{"compound": "ordered ZnS0.5Se0.5", "space_group": "I-42d, No. 122", "system": "biaxially strained by +0.5% in the (110) plane", "method": "MACE-MPA-0 (machine-learned potential)", "volume per atom [Å³/atom]": 22.1}
{"compound": "Sc-Ti-Cu-In compound ScTiCu4In2", "space_group": "P4/mmm, No. 123", "method": "PET-OMat-S (machine-learned potential)", "C44 [GPa]": 73.09, "VRH Poisson's ratio": 0.308, "polycrystalline longitudinal elastic wave velocity v_l [km/s]": 4.657, "polycrystalline transverse sound velocity [km/s]": 2.453, "θ_D from elastic constants [K]": 325.2}
{"compound": "ScSb3Ga4O12", "space_group": "P2, No. 3", "method": "DFT-PBEsol", "remark": "doubtful: the cell and its end members may not have kept one structure", "formation energy referenced to the Pcca phases of ScGaO3 and SbGaO3 [meV atom⁻¹]": 14.63}
{"compound": "vanadium fluoride VF5", "space_group": "P4/n, No. 85", "system": "pressure: 1.5 GPa", "method": "r2SCAN+D3(BJ)", "volume per atom [Å³/atom]": 12.2, "experiment": "VF5 (Pnma) at ambient pressure: volume 14.16 Å³/atom (diffraction)"}
{"compound": "Sn2MoSiO6", "space_group": "R3, No. 146", "method": "SCAN+rVV10", "DOS within ~0.2 eV of E_F [states/eV per atom]": 0.368, "spin polarization near the Fermi level [%]": 100, "max. atomic spin moment m_s [μ_B]": 1.686}
{"compound": "Ta-Fe-Ni compound TaFe2Ni", "space_group": "P4/mmm, No. 123", "system": "pressure: 2.5 GPa", "method": "mBEEF", "DOS within ~0.2 eV of E_F [states/eV per atom]": 0.539, "average Fermi velocity [10⁵ m/s]": 3.777, "spin polarization near the Fermi level [%]": -74.57, "max. atomic spin moment m_s [μ_B]": 1.850}
{"compound": "BaSbSi", "space_group": "P-6m2", "method": "rev-vdW-DF2", "volume per atom [Å³/atom]": 32.6}
{"compound": "Co2Ge2STe3", "space_group": "R3m, No. 160", "system": "at the lattice parameters of Sn2Ge2STe3", "method": "SevenNet-0 (machine-learned potential)", "remark": "without LO-TO splitting", "top zone-centre optical mode [cm^-1]": 217}
{"compound": "Pb5SSe3Te", "space_group": "I4mm, No. 107", "system": "uniaxially strained by -1.5% along [001]", "method": "DFT (LDA)", "strain-induced change in total energy [meV atom⁻¹]": 2.551, "uniaxial stress (+ tensile, − compressive) [GPa]": -2.067}
{"compound": "HfTiSi2O8", "space_group": "I-4m2, No. 119", "method": "PET-OMat-S+D3(BJ) (machine-learned potential)", "formation energy referenced to the I41/amd phases of HfSiO4 and TiSiO4 [meV atom⁻¹]": 16.03}
{"compound": "Ca2PF", "space_group": "Pmmn", "system": "+3% biaxial strain in the (001) plane, other dimensions held", "method": "GW (G0W0 from HSE06)", "calculated minimum direct energy gap [eV]": 2.601}
{"compound": "barium calcium molybdenum oxide BaCaMo2O8", "space_group": "I-4, No. 82", "method": "PET-OMAD-S (machine-learned potential)", "Voigt–Reuss–Hill shear modulus [GPa]": 28.72, "VRH Young's modulus [GPa]": 75.56, "highest Γ-point phonon frequency of the simulation cell [cm^-1]": 877.0, "formation energy referenced to the I41/a phases of CaMoO4 and BaMoO4 [meV atom⁻¹]": 30.75, "VRH Poisson's ratio": 0.316, "polycrystalline longitudinal elastic wave velocity v_l [km/s]": 4.758}
{"compound": "Ag-Zn-Al compound Ag4Zn2Al", "space_group": "I4/mmm, No. 139", "method": "DFT (r2SCAN)", "density ρ [g/cm^3]": 8.110, "average nearest-neighbor distance ⟨d_NN⟩ [Å]": 2.738, "unit cell dimension a [Å]": 5.715, "lattice parameter c [Å]": 7.388, "⟨d⟩ from the Ag site to its 6 NNs [Å]": 2.738}
{"compound": "Ru-Pt-Au-Al compound RuPt2AuAl2", "space_group": "P-4m2, No. 115", "method": "DFT (r2SCAN)", "DOS within ~0.2 eV of E_F [states/eV per atom]": 0.577, "directionally averaged bare plasma frequency [eV]": 3.416, "unscreened plasma energy in the basal plane [eV]": 3.896, "c-axis Drude plasma frequency [eV]": 2.158, "product of resistivity and electron mean free path, averaged over directions [10⁻¹⁶ Ω m²]": 18.43, "resistivity–mean free path product in the basal plane [10⁻¹⁶ Ω m²]": 14.18}
{"compound": "Mg-La-Cu-Au compound MgLaCuAu", "space_group": "R3m, No. 160", "method": "r2SCAN+SOC", "DOS within ~0.2 eV of E_F [states/eV per atom]": 0.652, "average Fermi velocity [10⁵ m/s]": 4.803}
{"compound": "Sc-Zn-Al compound Sc3ZnAl2", "space_group": "P4/mmm, No. 123", "system": "biaxially strained by -1.5% in the (110) plane", "method": "hybrid DFT (HSE06)", "calculated bandgap [eV]": 0.00}
{"compound": "Nb-W-Mo compound NbW2Mo", "space_group": "Fm-3m, No. 225", "method": "rev-vdW-DF2", "calculated bandgap [eV]": 0.00}
{"compound": "Y2GaAl", "space_group": "P4/mmm", "method": "DFT (r2SCAN)", "volume per atom [Å³/atom]": 23.0}
{"compound": "KRbCu2ZrTe4", "space_group": "P2, No. 3", "method": "DFT-PBEsol", "effective mass of electrons [m₀]": 0.54}
{"compound": "Y2ScInN4", "space_group": "Pmmm", "system": "at 5 GPa", "method": "PBEsol on HSE06 bands+SOC", "orientation-averaged electron mobility at room temperature [cm² V⁻¹ s⁻¹]": 348.4}
{"compound": "Ba2HfTiRh2Sb4", "space_group": "C222, No. 21", "method": "mBEEF", "DOS within ~0.2 eV of E_F [states/eV per atom]": 0.448}
{"compound": "Sc-Zn-Al compound Sc2ZnAl3", "space_group": "R-3m, No. 166", "method": "DFT (r2SCAN)", "formation energy per atom [eV per atom]": -0.52}
{"compound": "vanadium tantalum tungsten germanide V2TaWGe8", "space_group": "P-1, No. 2", "method": "DFT-PBEsol", "DOS within ~0.4 eV of E_F [states/eV per atom]": 0.360, "Voigt–Reuss–Hill shear modulus [GPa]": 129.6, "VRH Young's modulus [GPa]": 307.0, "highest Γ-point phonon frequency of the simulation cell [cm^-1]": 266.6, "formation energy referenced to the C2/m phases of VTaGe4 and VWGe4 [meV atom⁻¹]": -2.026, "VRH Poisson's ratio": 0.184}
{"compound": "calcium zinc oxide Ca2ZnO3", "space_group": "P-3m1, No. 164", "method": "DFT (LDA)", "C13 [GPa]": 93.74, "C33 [GPa]": 249.3, "C44 [GPa]": 66.21, "VRH Poisson's ratio": 0.330, "polycrystalline longitudinal elastic wave velocity v_l [km/s]": 7.027, "polycrystalline transverse sound velocity [km/s]": 3.543}